formula  symmetry  functional  mean atomic volume [Å^3/atom]  lab value
C4H10N16O8  P-1  r2SCAN+rVV10  9  volume 9.64 Å³/atom (173 K, diffraction)